We ran HSE on GaInBN3 (P3m1) and found that its calculated band gap is 1.81 eV. When ordered Si0.5Ge0.5 (P2_1/m) (+2.4% biaxial strain in the (001) plane) is calculated with GW (G0W0 from PBE), the calculated band gap is 0.69 eV. In experiments on Si0.5Ge0.5 (alloy, amorphous), the optical gap is 1.43 eV (film, hydrogenated a-Si,Ge:H, about 50 at.% Ge, magnetron sputtered, Tauc plot). When AlYO3 (P3m1) (+2% biaxial strain in the (0001) plane) is calculated with HSE06@PBE, the calculated band gap is 4.46 eV. When Ba2HfSi2O8 (P4bm) is calculated with LDA, the calculated band gap is 4.31 eV. When WTiO4 (I-4m2) (+2% biaxial strain in the (001) plane, other dimensions held) is calculated with PBEsol+U, the calculated band gap is 0.00 eV. We ran PBE0@PBE on NaSeH (Pbcm) and found that its calculated band gap is 4.02 eV. When Ta3SbO10 (Pm) is calculated with HSE06@PBE, the calculated band gap is 2.59 eV. When Se (P3121) is calculated with r²SCAN+D3(BJ), the calculated band gap is 0.66 eV. In experiments on Se (P3121), the band gap is 1.85 eV (300 K). When Ca5CdO6 (Cm) (-1.5% uniaxial strain along [100]) is calculated with GGA-PBE, the calculated band gap is 2.45 eV. We ran GGA-PBE on RbZn2BO3Cl2 (R32) and found that its calculated band gap is 3.72 eV. Experimentally, it has an optical gap of 6.26 eV (UV absorption). We ran GGA-PBE on AuCu2I3 (P3m1) and found that its calculated band gap is 0.63 eV. We ran PBE+D3 on B2PN (P-4m2) and found that its calculated band gap is 0.52 eV. We ran PBE0@PBE on In3GaO6 (R3) (+1% biaxial strain in the (0001) plane) and found that its calculated band gap is 3.20 eV. When NaSbO2 (P4mm) (-1% biaxial strain in the (110) plane) is calculated with MS2, the calculated band gap is 1.08 eV. We ran LDA on 2H-WSe2 and found that its calculated band gap is 0.85 eV. As measured, it has a band gap of 1.2 eV (layer-type). When La2SbO2 (I4/mmm) is calculated with r²SCAN+rVV10, the calculated band gap is 0.00 eV. Experiment gives La2SbO2 (anti-ThCr2Si2 type tetragonal, I4/mmm) a band gap of 0.17 eV (film, optical absorption). We ran GW (G0W0 from PBE) on PbS (Fm-3m) (on the lattice of PbSe) and found that its calculated band gap is 0.96 eV. Experimentally, unstrained PbS (Fm-3m) has a band gap of 0.41 eV (powder, diffuse reflectance). When SnGeSb4Te8 (P2/m) (-1.5% uniaxial strain along [100]) is calculated with rev-vdW-DF2, the calculated band gap is 0.15 eV. We ran HSE06@PBE on perovskite MgGeO3 (Pnma) (-0.5% biaxial strain in the (001) plane) and found that its calculated band gap is 4.76 eV. Measurements on unstrained MgGeO3 (Pbca) find an optical gap of 5.68 eV (polycrystal, 295 K, diffuse reflectance). We ran GGA-PBE on FeCoB2 (Amm2) (+2% uniaxial strain along [100], other dimensions held) and found that its calculated band gap is 0.00 eV. When LuHf2TaO8 (I-4) is calculated with SCAN, the calculated band gap is 4.23 eV. When Cd8S3Se5 (C2/m) is calculated with HSE, the calculated band gap is 0.56 eV. We ran HSE06@PBE on AlB7N8 (P-6m2) (at 3 GPa) and found that its calculated band gap is 3.70 eV. We ran GGA-PBEsol on ordered Ge0.25Si0.75O2 (C2/m) (+2% biaxial strain in the (100) plane) and found that its calculated band gap is 3.48 eV. When a freestanding sheet of ordered W0.5Mo0.5O3 (-1% biaxial strain in its plane) is calculated with HSE, the calculated band gap is 2.35 eV. We ran LDA on LaBiFe2O6 (R3) (spins alternating (0001) planes) and found that its calculated band gap is 0.56 eV. Experiment gives LaBiFe2O6 (orthorhombic perovskite, Pnma) a band gap of 2.17 eV (ceramic, UV-Vis-NIR diffuse reflectance). When Sn2TiGeS4Se4 (C2) is calculated with r²SCAN, the calculated band gap is 1.34 eV. When ZrTiSiGe (Pmmm) (+2% uniaxial strain along [001]) is calculated with GGA-PBE, the calculated band gap is 0.00 eV. When AlBN2 (P3m1) (-4.5% biaxial strain in the (0001) plane, other dimensions held) is calculated with HSE06@PBE, the calculated band gap is 4.63 eV. We ran GGA-PBEsol on Ti3O (P312) (-1% biaxial strain in the (0001) plane) and found that its calculated band gap is 0.00 eV. We ran r²SCAN on SnGeSi2O8 (Pmmm) and found that its calculated band gap is 2.86 eV. When CsSnClI2 (Pmmm) is calculated with HSE, the calculated band gap is 2.22 eV.